Simulation summary

VTaC₂ in R-3m, no. 166, (0001)-plane biaxial strain: +0.5% by PBE -> lattice parameter a 3.091 Å, c-axis lattice parameter 14.83 Å, mass per unit volume 10.39 g/cc, mean distance to the closest neighbouring atom 2.155 Å, d_min(Ta–first shell) 2.205 Å, d_max from Ta to its first coordination shell 2.205 Å
Ba2SrZr3O9 in P-3m1 by WC -> calculated energy band gap 3.03 eV
BaFBr in F-43m, no. 216, P = 4 GPa by LDA -> elastic stiffness constant C11 72.68 GPa, elastic stiffness constant C12 49.52 GPa, elastic stiffness constant C44 -41.86 GPa
BaSb₂O₆ (barium metaantimonate) in P-31m, no. 162 by revTPSS -> volume per atom 16.0 A^3/atom [experimental value: volume = 15.59 Å³/atom (294 K, diffraction)]
In3Al2PSb4 in R3m by PET-MAD-S 1.6 (machine-learned potential) -> elastic stiffness constant C44 21.58 GPa, polycrystalline Poisson's ratio ν (Hill average) 0.296, calculated Vickers hardness (empirical relation) 3.522 GPa, longitudinal wave speed cL in a polycrystal 4.034 km s⁻¹, vt (polycrystal) 2.171 km s⁻¹, Debye temperature derived from elastic moduli 230.3 K
WCr3O12 in Pm by r²SCAN+rVV10 -> volume per atom 11.7 A^3/atom
ScGaAl₂N₄ in Cm, no. 8 by PBE (remark: without LO-TO splitting) -> highest-frequency Γ mode without LO–TO splitting 695 cm^-1
Zr2TaNb2N5 in Imm2, +1% uniaxial strain along [100] by PBE -> average DOS within approximately ±0.2 eV of the Fermi level 0.399 states/eV per atom, uniaxial normal stress (compression negative) 3.048 GPa
BaSrMn₂O₆ in P-6m2, no. 187, FM by r2SCAN -> maximum site-projected spin moment 2.806 μB
Ba₂LaNbO₆ in C2/m, no. 12, (100)-plane biaxial strain: -3% by HSE06@PBE -> calculated minimum vertical band gap 5.173 eV
Ta₂WMo₃C₆ in Cm, no. 8, uniaxially strained by +4.5% along [001] by PET-OMat-S (machine-learned potential) -> volume per atom 11.0 A^3/atom
ordered Zr₀.₅Ti₄.₅Ge₃ in Amm2, no. 38, P = 9 GPa by rSCAN -> average DOS within approximately ±0.4 eV of the Fermi level 0.619 states/eV per atom
WPdGe in P4/nmm, no. 129 by r2SCAN -> volume per atom 16.1 A^3/atom
Ta₂CN in C2/m, no. 12 by r2SCAN -> volume per atom 11.0 A^3/atom
GaB2N3 in Imm2, +0.8% biaxial strain in the (001) plane by rSCAN -> calculated energy band gap 3.49 eV
CdZn5S6 in P3m1 by HSE06@PBE -> calculated energy band gap 2.53 eV